Bi₂Ba₅O₂ [C2/m] | DFT-HSE06 | theoretical least direct gap 1.51 eV | theoretical band gap with spin-orbit coupling 1.11 eV
(112) Bi₃GaPd₁₂ surface [P4/mmm] | DFT-r2SCAN | surface energy 1.12 J/m²
BaCaTi2O6 [Fm-3m] | DFT-r2SCAN | density 5.06 g/cm³ | energy above competing phases 57 meV/atom | cohesive energy 6.42 eV/atom
BaBS3 [P21/c] | r2SCAN+rVV10 | formation energy -1.31 eV per atom
MoSr₄O₆ [R3̄c] | DFT-r2SCAN | largest atomic moment 1.00 μB | magnetisation 0.00 T | lead of parallel spins over the best other order -17 meV per magnetic atom
(112) GaTa₄Si surface [P4/mcc] | DFT-r2SCAN | work function 4.10 eV
BiBa₄S₂ [Cmcm] | r2SCAN+rVV10 | density 5.02 g/cm³ | energy above competing phases 53 meV/atom | cohesive energy 4.30 eV/atom | states at Fermi level 0.09 per eV per atom
Co₇CdSr₁₆Te₈O₄₈ [P1̄] | r2SCAN+U (remark: the magnetic order is undecided) | largest atomic moment 2.62 μB | magnetisation 0.03 T | lead of parallel spins over the best other order -12 meV per magnetic atom
AlTeI [Pnma] | r2SCAN+rVV10 | volume 35.5 Å³ per atom
(110) rutile IrO₂ surface, sites: 1 | RPA, on RPBE's structures | adsorption energy of H in the RPA -1.31 eV
scheelite-type PbWO4 [I41/a] | DFT-r2SCAN | volume 15.1 Å³ per atom; vs experiment: volume = 15.28 Å³/atom (diffraction)
Ho3GaO6 [Cmc21] | DFT-r2SCAN | volume 13.0 Å³ per atom; vs experiment: volume = 13.25 Å³/atom (diffraction)
ordered CdTe₀.₇₅Se₀.₂₅ [P4̄3m] | DFT-HSE06 | theoretical least direct gap 1.44 eV
Ti₃HgN₂ [P6₃/mmc] | DFT-r2SCAN | bulk modulus 183 GPa
ZrScN₂ [P4/mmm] | DFT-r2SCAN | resistivity at 300 K of a square wire 8 nm wide in r2SCAN 19.8 μΩ cm
(110) SnGa₂Te surface [I4̄2d], sites: 1 | RPA, on RPBE's structures (remark: relaxed again to a volume 9% larger than its try's) | adsorption energy of CO in the RPA -0.05 eV
InNaTe₂ [I4/mcm] | an optimally tuned hybrid (PBE-based) | tuned share of exact exchange at short range 31.0 % | spread of the Wannier function that it's tuned on 3.00 Å²
CuPbTlAs₂S₅ [P1̄] | r2SCAN+rVV10 | shear modulus 14 GPa | Young's modulus 36 GPa
Ni11Ge2Se4 [P-4m2] | r2SCAN+rVV10 | volume 13.8 Å³ per atom
SnCu₅Y [Pnma] | DFT-PBEsol | bulk modulus 123 GPa
Si₂₈C₃P [I4̄3m] | B3LYP | density 2.42 g/cm³ | energy above competing phases 226 meV/atom
SrY15Pt16P16 [Fmm2] | DFT-r2SCAN | bulk modulus 134 GPa
Bi2MgMnO6 [P21/c] | r2SCAN+U | magnetic moment 0.00 μB per atom
AlCu₃Se₄ [I4̄2m] | DFT-r2SCAN | shear modulus 17 GPa | Young's modulus 48 GPa